Q: What does HSEsol give for Na2InAlTe4 [I-42m]?
A: The volume is 29.2 Å³/atom.

Task: estimate the r2SCAN+rVV10 result for intermetallic Mg$_4$Ni [I4/m].
Answer: volume 18.4 Å³/atom

Q: What does r²SCAN give for intermetallic YFe$_5$Ga$_7$ [Imm2]?
A: The volume is 14.6 Å³/atom.

Task: estimate the r2SCAN+rVV10 result for Ga$_4$SnSb$_2$Te [I-4].
Answer: volume 29.0 Å³/atom

Q: What does r²SCAN give for MgTi$_4$N$_5$ (magnesium titanium nitride) [C2/m]?
A: The volume is 9.5 Å³/atom.

Q: What does HSE06 give for KNaTeO3 [P-3]?
A: The volume is 17.6 Å³/atom.

Task: estimate the r²SCAN result for intermetallic Ce$_2$FeRu$_3$ [R-3m].
Answer: volume 17.5 Å³/atom

Q: What does HSE06 give for AgGa3As2Se2 [P-4m2]?
A: The volume is 24.1 Å³/atom.

Task: estimate the r²SCAN result for Mg6Cu16Si7-type Hf$_6$Ni$_{16}$Ge$_7$.
Answer: volume 13.1 Å³/atom

Task: estimate the r²SCAN result for ordered Sr$_{0.5}$Ca$_{1.5}$Si [P2$_1$/m].
Answer: volume 28.9 Å³/atom

Experiment gives Pb (Fm-3m) a volume of 30.33 Å³/atom (diffraction).
Q: What does r2SCAN+rVV10 give for fcc lead?
A: The volume is 30.5 Å³/atom.

Task: estimate the r²SCAN result for CaY2BeO5 [Pnma].
Answer: volume 11.2 Å³/atom

Task: estimate the r²SCAN result for PbAs3 [C2/m].
Answer: volume 26.0 Å³/atom

As measured, Nd(HCO2)(SO4)·H2O (P41) has a volume of 10.93 Å³/atom (293 K, diffraction).
Task: estimate the r²SCAN result for Nd(HCO2)(SO4)·H2O [P41].
Answer: volume 11.0 Å³/atom

Q: What does r2SCAN+rVV10 give for Ba$_3$TaSb$_3$O [Pnma]?
A: The volume is 36.2 Å³/atom.

Q: What does r2SCAN+rVV10 give for Tl$_2$SnTeSe$_4$ [I4/mcm]?
A: The volume is 28.6 Å³/atom.

Q: What does r²SCAN give for CsTaP2O8 [C2/m, #12]?
A: The volume is 16.9 Å³/atom.

Q: What does r²SCAN give for ScTiSb (scandium titanium antimonide) [P4/nmm]?
A: The volume is 21.0 Å³/atom.

Task: estimate the r²SCAN result for intermetallic YMgIn [P-62m].
Answer: volume 25.4 Å³/atom

Q: What does r²SCAN give for Ti3Ge [Cmcm]?
A: The volume is 16.0 Å³/atom.

Task: estimate the HSE06 result for zircon-type ScAsO4 [I41/amd].
Answer: volume 11.5 Å³/atom

Experiment gives MgNb2O6 (Pbcn) a volume of 11.31 Å³/atom (diffraction).
Q: What does r²SCAN give for magnesium niobate (MgNb$_2$O$_6$) [Pbcn]?
A: The volume is 11.3 Å³/atom.

Q: What does r²SCAN give for LuZrN$_2$ (lutetium zirconium nitride) [R-3m]?
A: The volume is 12.5 Å³/atom.

Task: estimate the r2SCAN+rVV10 result for antiperovskite La$_3$AlN.
Answer: volume 26.2 Å³/atom